First-principles data

[DFT (PBEsol)] double perovskite Sr2AlTaO6 (Fm-3m), +1% uniaxial strain along [110]: volume = 11.9 Å³/atom
[DFT (PBEsol)] Co7Ni5 (Pmm2), +1% uniaxial strain along [001]: volume = 10.4 Å³/atom
[HSE06 hybrid DFT] WSc₆O₁₂ (R-3), +1% uniaxial deformation along [1-100]: volume = 11.4 Å³/atom; vs observed: unstrained WSc6O12 (R-3): volume = 11.64 Å³/atom (diffraction)
[rVV10] CClN (I4mm), at a pressure of 4 GPa: volume = 17.7 Å³/atom; vs observed: CClN (Pmmn) at ambient pressure: volume = 21.63 Å³/atom (diffraction)
[r2SCAN meta-GGA] Sn₆Ag₂AuPd (P2): volume = 23.4 Å³/atom
[MACE-MPA-0 (machine-learned potential)] CrMo₈ (I4/mmm): volume = 15.3 Å³/atom
[PET-OMAD-S+D3(BJ) (machine-learned potential)] ZnNa₂SiSe₄ (I-4) (remark: doubtful: it relaxed to a cell whose proportions differ from the given one's by over 8%): volume = 23.6 Å³/atom
[DFT (PBEsol)] Mg3YTe4 (Cmmm): volume = 26.9 Å³/atom
[r2SCAN meta-GGA] Sr5CaCd4 (P4/mmm): volume = 36.2 Å³/atom
[PET-OMat-S (machine-learned potential)] GaZn₂Pd₄Mg (Cmmm): volume = 14.9 Å³/atom
[DFT (PBEsol)] ZrHfSi₂C₄ (P3m1), (0001) plane strained biaxially by +3%: volume = 13.6 Å³/atom
[rMS-RPBEl] Ta2Co (I4/mcm): volume = 15.2 Å³/atom; vs observed: volume = 15.49 Å³/atom (diffraction)